Task: estimate the SevenNet-0 (machine-learned potential) result for Sc3AsSeS (No. 44) (-1% isotropic strain within the (001) plane).
Answer: strain-induced change in total energy 1.493 meV per atom and average in-plane normal stress (+ tensile, − compressive) -1.222 GPa

Q: What does r2SCAN give for TaRh6Ga (No. 123)?
A: The average DOS within approximately ±0.2 eV of the Fermi level is 0.661 states/eV per atom.

Task: estimate the PBEsol result for Ca2Co2N3 (C2/m) (at 20 GPa).
Answer: a-axis lattice constant 9.539 Å, length of lattice vector b 3.114 Å, lattice constant c 5.306 Å, mass per unit volume 5.275 g/cc, average nearest-neighbor distance 1.937 Å and shortest Co–neighbor distance in the first coordination shell 1.792 Å

Task: estimate the r2SCAN+D3(BJ) result for C6H5N3OS (No. 4) (pressurized to 4 GPa).
Answer: a-axis lattice constant 7.522 Å, length of lattice vector b 3.393 Å, lattice constant c 11.04 Å, mass per unit volume 1.988 g/cc, average nearest-neighbor distance 1.217 Å and shortest S–neighbor distance in the first coordination shell 1.628 Å

Q: What does PBEsol give for Ga4Al2AsSb5 (No. 5) (ε_biax = +1% in the (001) plane, all other strains zero)?
A: The theoretical bandgap energy is 0.28 eV.

Task: estimate the HSE06 result for Ba3GeO5 (P-43m).
Answer: ΔH_f -2.57 eV atom⁻¹

Q: What does r2SCAN give for kesterite Cu2ZnGeS4 (under uniaxial strain of -3% in the [110] direction)?
A: The volume is 18.3 A^3/atom.

Q: What does rMS-RPBEl give for Zr2Si (No. 140)?
A: The average DOS within approximately ±0.2 eV of the Fermi level is 0.517 states/eV per atom.

Q: What does HSE06 give for ramsdellite TiO2 (+2% isotropic strain within the (100) plane)?
A: The volume is 11.6 A^3/atom.
As measured, unstrained TiO2 (Pnma) has a volume of 11.43 Å³/atom (diffraction).

Task: estimate the r2SCAN result for Fe6NO (No. 148).
Answer: magnetic moment per atom 2.19 μ_B/atom

Q: What does r2SCAN give for SnHgZn2S4 (No. 121) (-2% isotropic strain within the (001) plane)?
A: The direction-averaged hole mass m_h (harmonic mean) is 1.646 m_e, the strain-induced change in total energy is 3.023 meV per atom and the average in-plane normal stress (+ tensile, − compressive) is -1.047 GPa.

Q: What does r2SCAN+rVV10 give for W6S3O (Amm2)?
A: The theoretical bandgap energy is 0.00 eV.

Task: estimate the r2SCAN result for IrPt2PdSi4 (No. 6) (-1% isotropic strain within the (010) plane).
Answer: volume 14.7 A^3/atom

Task: estimate the LDA result for α-GeSe (under uniaxial strain of -0.75% in the [010] direction) (remark: doubtful).
Answer: electron effective mass 0.24 m_e

Q: What does PBEsol give for TaTi3P4 (No. 5) (pressurized to 16 GPa)?
A: The theoretical bandgap energy is 0.00 eV.

Q: What does r2SCAN give for TiVCr2N4 (No. 25) (pressurized to 4.5 GPa) (remark: doubtful)?
A: The average DOS within approximately ±0.2 eV of the Fermi level is 0.274 states/eV per atom, the DOS spin polarization near E_F is -78.54 % and the highest spin moment of any atom is 2.528 μ_B.